Simulation summary

Formula & Space group & Theory & Bulk elastic modulus [GPa] & measured \\
\hline
Ba$_2$SrMoO$_6$ & No. 14 & DFT (r2SCAN) & 111 & - \\
TbCuW$_2$O$_8$ & No. 2 & DFT (r2SCAN) & 123 & - \\
ZrAu & No. 123 & r2SCAN+rVV10 & 126 & - \\
BaMg$_2$In$_2$ & No. 139 & r2SCAN+rVV10 & 38 & - \\
pyroxene CaNiGe$_2$O$_6$ & - & r2SCAN+U & 114 & - \\
TlNi$_3$S$_3$ & No. 148 & r2SCAN+rVV10 & 58 & - \\
GeSb$_4$Se$_4$ & No. 164 & r2SCAN+rVV10 & 35 & - \\
Fe$_3$In$_3$Si$_2$ & No. 2 & DFT (r2SCAN) & 77 & - \\
La$_{16}$MgPd$_{15}$Sb$_{32}$ & No. 121 & r2SCAN+rVV10 & 71 & - \\
hexagonal Ga3Cu2Tb & P6/mmm & DFT (r2SCAN) & 106 & - \\
Fe2P-type Pt$_2$Ge & - & DFT (r2SCAN) & 191 & - \\
RhPt & No. 166 & DFT (r2SCAN) & 278 & - \\
HgWO4 & C2/c & r2SCAN+rVV10 & 91 & bulk modulus 72.7 GPa (powder, high-pressure X-ray diffraction to 16 GPa) \\
ScRuZn$_2$ & No. 139 & DFT (r2SCAN) & 137 & - \\
ZrMoN$_2$ & No. 194 & DFT (r2SCAN) & 292 & - \\
Sc4Mg3Cu & P4/mmm & DFT (LDA) & 60 & - \\
elpasolite Cs$_2$NaInF$_6$ & - & DFT (r2SCAN) & 41 & - \\
Ti$_6$Ga$_2$N & No. 123 & DFT (r2SCAN) & 142 & - \\
CuGa$_3$P$_2$Se$_2$ & No. 115 & DFT (r2SCAN) & 78 & - \\
LaYPd$_4$ & No. 216 & DFT (r2SCAN) & 122 & - \\
AuInSe$_2$ & No. 121 & DFT (r2SCAN) & 23 & - \\
NaPO$_3$ & No. 2 & DFT (r2SCAN) & 49 & - \\
perovskite PbRuO$_3$ & No. 62 & DFT (r2SCAN) & 192 & bulk modulus 189.8 GPa (orthorhombic perovskite Pbnm, powder, 300 K, synchrotron XRD in diamond anvil cell) \\
tetragonal perovskite SrTaO$_2$N & - & DFT (r2SCAN) & 196 & - \\